At the r²SCAN level, orthorhombic ZrInCuSe3 (#63) shows a r2SCAN gap without SOC of 0.44 eV. At the r²SCAN level, K2ReOCl5 (Pnma) shows a r2SCAN gap without SOC of 1.03 eV. According to r²SCAN, monoclinic SnNa4O3 (#9) has a r2SCAN gap without SOC of 2.13 eV. At the r²SCAN level, monoclinic C3H2KN5O5 (#14) shows a r2SCAN gap without SOC of 2.16 eV. According to r²SCAN, Ca2(Se2O5)(SeO3) (P-1) has a r2SCAN gap without SOC of 3.94 eV. At the r²SCAN level, cubic ScKFr2F6 (#225) shows a r2SCAN gap without SOC of 7.49 eV. At the r²SCAN level, trigonal ordered Ba0.5Ca0.5AgSb (#164) shows a r2SCAN gap without SOC of 0.12 eV. According to r²SCAN, CdAsP (I212121) has a r2SCAN gap without SOC of 0.82 eV. At the r²SCAN level, monoclinic RbPO3 (#14) shows a r2SCAN gap without SOC of 5.70 eV. According to r²SCAN, orthorhombic GaBa3S4Cl (#62) has a r2SCAN gap without SOC of 3.63 eV. According to r²SCAN, triclinic C13H13N3O3 (#2) has a r2SCAN gap without SOC of 1.38 eV. According to r²SCAN, LaCoH6 (R-3m) has a r2SCAN gap without SOC of 2.12 eV. According to r²SCAN, Cs3CaHg2Cl9 (P-3m1) has a r2SCAN gap without SOC of 1.74 eV. According to r²SCAN, monoclinic Li2PbO6H6 (#14) has a r2SCAN gap without SOC of 3.15 eV. When In4Te3 (Pnnm) is measured, the band gap is 0.46 eV. According to r²SCAN, orthorhombic In4Te3 (#58) has a r2SCAN gap without SOC of 0.34 eV. Experiment gives CdSc2S4 (Fd-3m) a band gap of 2.3 eV (spinel). According to r²SCAN, CdSc2S4 (Fd-3m) has a r2SCAN gap without SOC of 1.36 eV.